First-principles data

## WC-type molybdenum phosphide, shear strain of +1.2% between the [11-20] and [0001] directions
hybrid DFT (HSE06) results
theoretical band gap: 0.00 eV
lab value: unstrained MoP (P-6m2): band gap = 0 eV (a metal, no gap)

## Mn3Pt intermetallic in Pm-3n, all spins aligned parallel
DFT (PBEsol) results
total magnetic moment per atom: 0.41 μB per atom

## Cu2BiScSe4 (copper bismuth scandium selenide) in Amm2
DFT (r2SCAN) results
volume: 25.1 A^3/atom

## WGaP (tungsten gallium phosphide) in C2
MACE-MPA-0 (machine-learned potential) results
bulk modulus: 168 GPa

## Hf2ZrTiO8 in C2/m, +0.5% biaxial strain in the (001) plane
MACE-MPA-0 (machine-learned potential) results
volume: 12.4 A^3/atom

## TiCo3Al2 in P4/mmm
PBEsol+DMFT results
largest paramagnetic-state d-shell local moment at long times: 0.280 μ_B
highest instantaneous on-site magnetic moment of the d electrons: 1.592 μ_B
quasi-particle mass in units of the bare band mass: 1.522

## FeCo2Pb intermetallic in Fm-3m
DFT (PBEsol) results
total magnetic moment per atom: 1.39 μB per atom

## TiMnSe4 (titanium manganese selenide) in C2/m
optPBE-vdW results
average DOS within approximately ±0.2 eV of the Fermi level: 0.381 states/eV per atom
electron spin polarization in an energy window around EF: -10.59 %
maximum local spin moment: 2.861 μ_B

## CoAuAgSn2 in P3m1, spins ferromagnetic
SOGGA results
average DOS within approximately ±0.4 eV of the Fermi level: 0.443 states/eV per atom
maximum local spin moment: 0.000 μ_B

## Mn4HgO5 (manganese mercury oxide) in I4/m, ferromagnetically ordered
rSCAN results
total magnetic moment per atom: 1.93 μB per atom

## gahnite (zinc aluminate), under uniaxial strain of +1% in the [110] direction
HSE06+BSE results
refractive index at λ = 589 nm from the Bethe–Salpeter equation: 1.856
lab value: unstrained ZnAl2O4 (spinel, Fd-3m): refractive index = 1.805 (at 589 nm, artificial)

## AuKO8Se2 in P-1
DFT (PBEsol) results
lowest optical phonon frequency at Γ (imaginary shown as negative): 54.90 1/cm
average electronic part of the relative permittivity: 3.052
strong-absorption onset (α = 10 μm⁻¹): 2.637 eV
reflectance at 589 nm: 14.35 %
refractive index at 589 nm: 2.219
extinction coefficient κ (λ = 589 nm): 0.003

## Ag2CaCs2MgS4 in C222
DFT (PBEsol) results
volume: 28.2 A^3/atom

## Co2HfSi2 in I4/mmm
hybrid DFT (HSE06) results
average DOS within approximately ±0.2 eV of the Fermi level: 0.285 states/eV per atom

## La2FeCoO6 in R-3
SOGGA results
total magnetic moment per atom: 0.50 μB per atom

## YbIn2O4 in C2/m, +4.5% shear strain between [0001] and [1-100]
DFT (PBEsol) results
remark: 4f levels left out
hole effective mass (harmonic mean over directions): 1.592 mₑ
energy difference ΔE with respect to the unstrained lattice: 2.944 meV atom⁻¹
τ: 1.464 GPa